{"formula": "hexagonal InPd2Sr(10-10) surface", "sg": "P63/mmc, No. 194", "case": "thickness t = 7.9 Å", "xc": "optB88-vdW", "remark": "doubtful: it includes the strain energy of another functional's geometry", "surface energy [J/m²]": 1.20}
{"formula": "orthorhombic CuC4N3", "sg": "Ima2, No. 46", "xc": "r2SCAN+D3(BJ)", "remark": "doubtful: it relaxed to a cell whose proportions differ from the given one's by over 8%", "volume [Å³ per atom]": 13.5}
{"formula": "orthorhombic Ti3ZrGe2", "sg": "Fmm2, No. 42", "xc": "MACE-MPA-0 (machine-learned potential)", "volume [Å³ per atom]": 17.1}
{"formula": "A-Gd2O3(11-20) surface", "case": "thickness t = 7.4 Å", "measured": "bulk Gd2O3 (Ia-3): band gap 5.4 eV (at an unstated temperature)", "xc": "EV93", "calculated band gap [eV]": 2.03}
{"formula": "orthorhombic Nb5Si2P", "sg": "Fmmm, No. 69", "case": "neutral niobium vacancy (4-fold site), 32-atom supercell, referenced to the pure elements", "xc": "BEEF-vdW", "remark": "doubtful: it includes the strain energy of another functional's geometry", "formation energy [eV]": 1.90}
{"formula": "rhombohedral AlCuAg2Sc4", "sg": "R-3m, No. 166", "case": "zinc-on-silver substitution, substitution level 1/8", "xc": "PBEsol", "density of states within about 0.4 eV of the Fermi level [states/eV per atom]": 0.853}
{"formula": "powellite (MoCaO4)", "case": "(101) slab, thickness t = 9.5 Å", "xc": "HSE06", "mean distance to the nearest neighbour [Å]": 1.853, "distance between the film's outermost nuclei [Å]": 8.509, "shortest distance between two atoms [Å]": 1.731}
{"formula": "ScIrCoB2", "sg": "I-4m2", "case": "neutral Ir-on-Co antisite, 25-atom cell, from the pure elements", "xc": "PBEsol", "formation energy [eV]": 0.21}